DFT results

With r2SCAN+U, we obtain for Sr3Cr2O8 [C2, #5] a volume of 13.8 Å³/atom. Measurements on Sr3Cr2O8 (R-3m) find a volume of 13.89 Å³/atom (diffraction).

With r2SCAN+rVV10 with HSE06 band edges, we obtain for Sn on In's site in InAlSb2 [I-42d] (in the growth that favours it most) (remark: further charges may be stable) a defect formation energy with EF halfway between the VBM and CBM of 0.41 eV.